First-principles data

| Formula | Space group | System | Functional | Remark | Result | expt. |
|---|---|---|---|---|---|---|
| Ga7N2P3As2 | Cm | - | DFT-LDA | - | energy of formation -0.34 eV per atom | - |
| barium tin oxide | C2/m | keeping the BaBiO3 lattice | DFT (PBE) | - | mean distance to the nearest neighbour 2.342 Å; mean distance from the Sn site to its 6 nearest neighbours 2.212 Å | - |
| 2H-SiC | P63mc | started as wurtzite | PBE+D2 | - | theoretical smallest direct gap 3.984 eV | SiC (cubic, F-43m): smallest direct gap 6.0 eV (300 K) |
| ordered In0.6Ga0.4As | I-4m2 | (100) in-plane biaxial strain of -1.5%, no out-of-plane cell relaxation | GFN1-xTB (tight binding) | - | energy relative to the unstrained cell 4.869 meV/atom; mean in-plane stress, positive in tension -2.087 GPa | - |
| CuCaO2 | P4/mmm | +1.2% isotropic strain within the (001) plane | PW91 | - | volume 12.2 Å³ per atom | - |
| SnHf2O6 | I4/mmm | - | SevenNet-0 (machine-learned potential) | - | energy of formation -2.80 eV per atom | - |
| ordered Sn0.5Si0.5O2 | Cmmm | - | DFT (PBE) | - | volume 10.2 Å³ per atom | - |
| YAl7N8 | P3m1 | - | DFT (PBEsol) | doubtful | mean electron mass 1.05 electron masses | - |
| ordered InTe0.5Se0.5 | R3m | - | DFT-LDA | - | volume 31.2 Å³ per atom | - |
| cubic strontium zirconium oxide | Pm-3m | - | DFT (PBE) | - | energy of formation -3.27 eV per atom | SrZrO3 (Pnma): formation enthalpy -1767.3 kJ/mol (298 K) |
| Al2InF9 | P4/mmm | under 6 GPa | DFT-LDA | - | volume 13.1 Å³ per atom | - |
| Y2InScO6 | R3 | - | SevenNet-l3i5+D3(BJ) (machine-learned potential) | without LO-TO splitting | top optical phonon 602 cm⁻¹ | - |
| ordered Sc2Se1.5Te1.5 | P2/m | - | DFT (PBE) | doubtful: the gap is so narrow that the bands may be inverted | mean electron mass 0.37 electron masses | - |
| antimony tritelluride | Pnma | - | PBE+D3(BJ) | - | volume 31.6 Å³ per atom | Sb2Te3 (R-3m): volume 31.24 Å³/atom (diffraction) |
| Ti2ScAlO6 | P4/mmm | - | DFT (PBE) | - | volume 11.0 Å³ per atom | - |
| Ni2Fe5 | C2/m | - | DFT (PBE) | - | density of states within about 0.2 eV of the Fermi level 1.016 states/eV per atom; spin polarisation near the Fermi level -18.25 %; largest spin moment on one atom 2.399 μB | - |
| ordered In0.5Ga0.5Te | P-6m2 | - | PBE+D3(BJ) | - | density 5.614 g/cm³; mean distance to the nearest neighbour 2.694 Å; lattice constant a 4.199 Å; lattice constant c 17.04 Å; mean distance from the Te site to its 3 nearest neighbours 2.774 Å | - |
| ZnTlY3P4 | P-43m | - | r2SCAN meta-GGA | - | energy of formation -0.96 eV per atom | - |
| rutile titania | - | - | DFT (PBEsol) | doubtful: it includes the strain energy of another functional's geometry | energy relative to the P3121 structure -150.5 meV/atom | - |
| Ga2In3ScN6 | Cm | - | PET-OMat-S (machine-learned potential) | - | lowest optical phonon at the zone centre (negative if imaginary) 87.02 cm⁻¹ | - |
| Mg3CTe | Pm-3m | +2.4% isotropic strain within the (001) plane | DFT (PBEsol) | doubtful | static permittivity 32.4 | - |
| Mg2Hg3Te5 | Imm2 | - | PBE0@PBE | - | theoretical smallest direct gap 1.736 eV | - |
| Ti2Si3C5 | R3m | -2.4% isotropic strain within the (0001) plane | PET-OMat-S (machine-learned potential) | - | energy relative to the unstrained cell 18.07 meV/atom; mean in-plane stress, positive in tension -10.86 GPa | - |
| ordered InSe0.75S0.25 | P3m1 | - | r2SCAN+D3(BJ) | - | energy of formation -0.68 eV per atom | - |